Simulation summary

- ZrIrCuZn (#119): r2SCAN meta-GGA density 11.19 g/cm³, mean distance to the nearest neighbour 2.749 Å, lattice constant a 4.064 Å, lattice constant c 7.408 Å, mean distance from the Cu site to its 12 nearest neighbours 2.791 Å
- V2Zn5Pt (C222): r2SCAN meta-GGA density 9.121 g/cm³, mean distance to the nearest neighbour 2.651 Å, lattice constant a 5.664 Å, lattice constant b 7.049 Å, lattice constant c 5.690 Å, mean distance from the Pt site to its 12 nearest neighbours 2.730 Å
- Sc4GaAl3N8 (R3m): r2SCAN meta-GGA density 4.611 g/cm³, mean distance to the nearest neighbour 2.141 Å, lattice constant a 3.042 Å, lattice constant c 59.66 Å, mean distance from the Ga site to its 6 nearest neighbours 2.144 Å
- Rb4SnPbAs4 (#23): HSE06 hybrid DFT density 4.236 g/cm³, mean distance to the nearest neighbour 3.018 Å, lattice constant a 7.105 Å, lattice constant b 7.558 Å, lattice constant c 14.12 Å, mean distance from Sn to its 4 nearest neighbours 2.641 Å
- Sr4MgCdP2As2 (#6): r2SCAN meta-GGA density 4.112 g/cm³, mean distance to the nearest neighbour 2.790 Å, lattice constant a 6.896 Å, lattice constant b 4.500 Å, lattice constant c 9.118 Å, β of the conventional cell 93.97 °
- Na2BaS2 (#139): HSE06 hybrid DFT density 3.332 g/cm³, mean distance to the nearest neighbour 2.880 Å, lattice constant a 4.169 Å, lattice constant c 14.19 Å, mean distance from the Na site to its 4 nearest neighbours 2.741 Å
- Mg2AuAs (#225): r2SCAN meta-GGA density 7.200 g/cm³, mean distance to the nearest neighbour 2.885 Å, lattice constant a 6.662 Å, mean distance from the Mg site to its 8 nearest neighbours 2.885 Å
- In3AsS2Se4 (#8): r²SCAN+D3(BJ) density 5.508 g/cm³, mean distance to the nearest neighbour 2.585 Å, lattice constant a 18.79 Å, lattice constant b 3.867 Å, lattice constant c 6.675 Å, β of the conventional cell 96.28 °
- EuMoCoP2 (#119): DFT (PBEsol) density 7.620 g/cm³, mean distance to the nearest neighbour 2.470 Å, lattice constant a 3.956 Å, lattice constant c 10.27 Å, mean distance from the Mo site to its 4 nearest neighbours 2.308 Å
- Pd2PtTe3Se3 (#146): r2SCAN meta-GGA density 8.316 g/cm³, mean distance to the nearest neighbour 2.609 Å, lattice constant a 6.789 Å, lattice constant c 15.42 Å, mean distance from Pd to its 6 nearest neighbours 2.632 Å, mean distance from Pt to its 6 nearest neighbours 2.617 Å
- Sr4AlGa3O10 (#42): r2SCAN meta-GGA density 5.199 g/cm³, mean distance to the nearest neighbour 1.975 Å, lattice constant a 7.947 Å, lattice constant b 15.56 Å, lattice constant c 7.716 Å, mean distance from the Sr site to its 7 nearest neighbours 2.564 Å
- KSe8 (#139): r2SCAN meta-GGA density 3.500 g/cm³, mean distance to the nearest neighbour 2.326 Å, lattice constant a 7.595 Å, lattice constant c 11.03 Å, mean distance from the Se site to its first shell of neighbours 2.192 Å
- BaCaAg2P2 (#164): r2SCAN meta-GGA density 5.402 g/cm³, mean distance to the nearest neighbour 2.787 Å, mean distance from P to its 3 nearest neighbours 2.552 Å
- Sc4InSnC2 (#187): r2SCAN meta-GGA density 4.938 g/cm³, mean distance to the nearest neighbour 2.514 Å, lattice constant a 3.362 Å, lattice constant c 15.03 Å, mean distance from the Sn site to its 12 nearest neighbours 3.270 Å
- lithium chromite (LiCrO2) (#63): DFT (PBEsol) density 4.354 g/cm³, mean distance to the nearest neighbour 2.005 Å, lattice constant a 2.899 Å, lattice constant b 4.830 Å, lattice constant c 9.909 Å, mean distance from the Li site to its 2 nearest neighbours 2.083 Å
- Sr3Sc2Ag2O5Se2 (I4/mmm): r2SCAN meta-GGA density 5.598 g/cm³, mean distance to the nearest neighbour 2.381 Å, lattice constant a 4.134 Å, lattice constant c 28.00 Å, mean distance from the Ag site to its 4 nearest neighbours 2.769 Å [lab value: a = 4.134, c = 27.808 Å (powder XRD)]
- Lu3TaN4 (Cmmm): DFT (PBEsol) density 13.11 g/cm³, mean distance to the nearest neighbour 2.249 Å, lattice constant a 6.520 Å, lattice constant b 9.157 Å, lattice constant c 3.233 Å, mean distance from the Lu site to its 6 nearest neighbours 2.320 Å
- NbZr2S3Te3 (Cm): r²SCAN+D3(BJ) density 5.436 g/cm³, mean distance to the nearest neighbour 2.628 Å, lattice constant a 19.21 Å, lattice constant b 3.689 Å, lattice constant c 6.537 Å, β of the conventional cell 95.78 °
- Ba3HfTi2O9 (P-3m1): r2SCAN meta-GGA density 6.901 g/cm³, mean distance to the nearest neighbour 2.165 Å, lattice constant a 5.730 Å, lattice constant c 7.025 Å, mean distance from Ti to its 6 nearest neighbours 1.996 Å
- Hg3MgZn3Se7 (P1): HSE06 hybrid DFT density 6.242 g/cm³, mean distance to the nearest neighbour 2.520 Å, lattice constant a 7.239 Å, lattice constant b 7.266 Å, lattice constant c 7.298 Å, mean distance from Zn to its 4 nearest neighbours 2.482 Å
- Fr2TlScCl6 (#225): r2SCAN meta-GGA density 4.406 g/cm³, mean distance to the nearest neighbour 2.837 Å, lattice constant a 11.10 Å, mean distance from the Sc site to its 6 nearest neighbours 2.491 Å
- NaLiTe (#129): DFT (PBEsol) density 3.553 g/cm³, mean distance to the nearest neighbour 2.903 Å, lattice constant a 4.490 Å, lattice constant c 7.305 Å, mean distance from the Na site to its 9 nearest neighbours 3.309 Å
- K2InGaS4 (#82): r2SCAN meta-GGA density 3.000 g/cm³, mean distance to the nearest neighbour 2.525 Å, lattice constant a 7.071 Å, lattice constant c 8.658 Å, mean distance from the K site to its 4 nearest neighbours 3.150 Å
- CaMnF6 (#148), uniaxially strained by -4.5% along [0001]: HSE06 hybrid DFT density 2.776 g/cm³, mean distance to the nearest neighbour 1.855 Å, shortest distance from Ca to its first shell of neighbours 2.259 Å, longest distance from Ca to its first shell of neighbours 2.259 Å, mean transverse strain 2.170 % [lab value: unstrained CaMnF6 (LiSbF6 type, R-3): density = 3.07 g/cm³ (powder, X-ray density)]